Simulation summary

Crystal	Symmetry	Case	experimental value	Functional	Remark	Result
zinc-blende boron phosphide	-	-	band gap = 2.0 eV (300 K)	DFT (PBE)	-	calculated max. energy gap near EF 1.249 eV; calculated energy gap between occupied and unoccupied states 1.249 eV
ordered Cs0.75Rb0.25F	Pm-3m	neutral V_F defect (next to 4 Cs and 2 Rb), 32-site supercell	-	r2SCAN meta-GGA	-	net spin magnetisation per cell 1 Bohr magnetons; highest spin magnetic moment among all atomic sites 0.022 Bohr magnetons
S2 Se2 Sn1 Zr1	P2/m	two-dimensional structure, 3-layer slab	-	DFT-LDA	-	density of states within about 0.2 eV of the Fermi energy 0.206 states/eV per atom
ReAg2Cl6	R-3	-	-	rev-vdW-DF2	-	ΔHf -0.65 eV/atom
Co2 Fe1 Ni1 (110) surface	P4/mmm	t_film = 6.9 Å	-	DFT (PBEsol)	-	calculated E_gap 0.00 eV
BiTaN2S	P-6m2	Cd substituting for Bi, 1 in 6	-	DFT-LDA	-	density of states within about 0.4 eV of the Fermi energy 0.233 states/eV per atom
Ba1 Cd2 P2	P-3m1	neutral Cd_P defect, 30-site supercell	-	DFT (PBE)	doubtful: the moment doesn't fit the electron count, so bands are partly filled on this k-mesh	net spin magnetisation per cell 0.688 Bohr magnetons; highest spin magnetic moment among all atomic sites 0.060 Bohr magnetons
Cd3 Pb1 Se4	Pm-3m	-	-	optB88-vdW	-	ΔHf -0.52 eV/atom
gallium(II) sulfide	R3m	two-dimensional structure, 3-layer slab	-	HSE06@PBE	-	CBM depth below vacuum 3.67 eV
Sr3CrN3	P63/m	In substituting for Cr, 1 in 4	-	MS2	doubtful: it includes the strain energy of another functional's geometry	substitution energy E_sub 2.54 eV
Ag2 O4 Sn1 Zn1	C2/m	-	-	DFT (PBE)	doubtful: the gap is so narrow that the bands may be inverted	harmonic mean of the directional hole effective masses 1.043 mₑ
TiMoS4	P-6m2	V substituting for Mo, 1 in 4	-	DFT (PBE)	-	density of states within about 0.4 eV of the Fermi energy 0.350 states/eV per atom
vacancy-ordered double perovskite cesium hexachloromolybdate(IV)	-	-	volume = 29.58 Å³/atom (293 K, diffraction)	DFT (PBE)	-	V/N 33.2 Å³ per atom
CdI2-type tin diselenide	-	two-dimensional structure, 2-layer slab	-	HSE03	-	ionization potential 6.34 eV
gallium tantalate	I-4m2	-	-	DFT (PBEsol)	-	lattice parameter along the a axis 3.820 Å; lattice constant c 10.02 Å; ρ 7.149 g/cm^3; mean NN distance 1.965 Å; mean interatomic distance between tantalum and its 6 nearest neighbouring atoms 1.972 Å
Ag1 Au1 Te4	P2/c	neutral Te_i defect, 24-site supercell	-	HSE06 hybrid DFT	-	calculated energy gap between occupied and unoccupied states 0.000 eV